DFT results

At the PBEsol level, cubic SrFeO$_{3}$ (ε_[001] = +4.5%, uniaxial) shows an atomic volume of 11.1 Å^3/atom.
According to vdW-DF2, TaNbCo$_{3}$Cu in R3m, no. 160 has an atomic volume of 13.8 Å^3/atom.
At the EAM (force field) level, TaNi$_{2}$ in Fd$\bar{3}$m, no. 227 shows an atomic volume of 12.6 Å^3/atom. Experiment gives TaNi2 (I4/mmm) a volume of 13.11 Å³/atom (diffraction).
At the PET-OMAD-S (machine-learned potential) level, MgPb$_{3}$Sn$_{2}$Te$_{6}$ in P3m1, no. 156 shows an atomic volume of 31.3 Å^3/atom.